Computed values

| Formula | Symmetry | Case | measured | Theory | Result |
|---|---|---|---|---|---|
| CaZn3O4 | C2/m | - | - | SevenNet-l3i5 (machine-learned potential) | shear modulus (VRH average) 42.08 GPa; Young's modulus (Voigt–Reuss–Hill average) 109.1 GPa; Hill-averaged Poisson ratio 0.296; polycrystalline P-wave velocity 5.124 km s⁻¹; polycrystalline shear wave velocity 2.760 km s⁻¹; elastic Debye temperature θD 409.0 K |
| Cu2CdZnO4 | Pm | - | - | SevenNet-l3i5 (machine-learned potential) | shear modulus (VRH average) 15.16 GPa; Young's modulus (Voigt–Reuss–Hill average) 43.36 GPa; Hill-averaged Poisson ratio 0.430; polycrystalline P-wave velocity 4.615 km s⁻¹; polycrystalline shear wave velocity 1.612 km s⁻¹; elastic Debye temperature θD 231.2 K |
| PtPdGeSi | Pm | - | - | PET-OMat-S (machine-learned potential) | shear modulus (VRH average) 50.09 GPa; Young's modulus (Voigt–Reuss–Hill average) 134.7 GPa |
| PdNiAu2Sn4 | P-3m1 | - | - | MACE-MPA-0 (machine-learned potential) | shear modulus (VRH average) 27.49 GPa; Young's modulus (Voigt–Reuss–Hill average) 74.49 GPa; c11 112.1 GPa; c12 76.11 GPa; c13 58.41 GPa; c33 162.0 GPa |
| Sn2GePb | Pmm2 | - | - | SevenNet-0 (machine-learned potential) | shear modulus (VRH average) 7.01 GPa; Young's modulus (Voigt–Reuss–Hill average) 19.69 GPa; Hill-averaged Poisson ratio 0.405; polycrystalline P-wave velocity 2.688 km s⁻¹; polycrystalline shear wave velocity 1.075 km s⁻¹; elastic Debye temperature θD 110.4 K |
| GaSc3O6 | R-3 | - | - | PBE | shear modulus (VRH average) 73.45 GPa; Young's modulus (Voigt–Reuss–Hill average) 187.7 GPa; c11 290.9 GPa; c12 130.0 GPa; c13 68.86 GPa |
| NbN | Fm-3m | - | shear modulus 165 GPa (Voigt average of elastic constants measured by neutron scattering), Young's modulus 360 GPa (cubic, 298 K), C11 608 GPa (295 K, neutron scattering), C12 134 GPa (295 K, neutron scattering), C44 117 GPa (295 K, neutron scattering), Poisson's ratio 0.26 (sound velocity) | PET-MAD-S 1.6 (machine-learned potential) | shear modulus (VRH average) 75.29 GPa; Young's modulus (Voigt–Reuss–Hill average) 205.4 GPa; c11 559.8 GPa; c12 97.17 GPa; c44 27.05 GPa; Hill-averaged Poisson ratio 0.364 |
| TlI | Fm-3m | - | - | rev-vdW-DF2 | shear modulus (VRH average) 6.74 GPa; Young's modulus (Voigt–Reuss–Hill average) 17.80 GPa; E − E(Cmcm) -0.40 meV/atom; Hill-averaged Poisson ratio 0.321 |
| stishovite (SiO2) | P42/mnm | at 5 GPa | SiO2 (P42/mnm) at ambient pressure: Young's modulus 536.2 GPa (single crystal, Hill average of measured single-crystal constants); SiO2 (stishovite (rutile structure), P42/mnm) at ambient pressure: C11 453 GPa (298 K), C12 211 GPa (298 K), C13 203 GPa (298 K); SiO2 (stishovite, P42/mnm) at ambient pressure: shear modulus 217 GPa | PBE | shear modulus (VRH average) 208.3 GPa; Young's modulus (Voigt–Reuss–Hill average) 505.9 GPa; c11 420.5 GPa; c12 198.9 GPa; c13 190.6 GPa |
| Hg5Se2Te3 | Cm | - | - | PET-OMAD-S (machine-learned potential) | shear modulus (VRH average) 12.57 GPa; Young's modulus (Voigt–Reuss–Hill average) 34.38 GPa |
| TiWCu4 | F-43m | - | - | PET-OMat-S (machine-learned potential) | shear modulus (VRH average) 61.93 GPa; Young's modulus (Voigt–Reuss–Hill average) 164.6 GPa; c11 249.2 GPa; c12 116.4 GPa; c44 59.13 GPa; Hill-averaged Poisson ratio 0.329 |
| MnFeCo6 | P4/mmm | - | - | MACE-MPA-0 (machine-learned potential) | shear modulus (VRH average) 63.83 GPa; Young's modulus (Voigt–Reuss–Hill average) 166.9 GPa; c11 183.9 GPa; c12 123.6 GPa; c13 127.6 GPa; c33 174.0 GPa |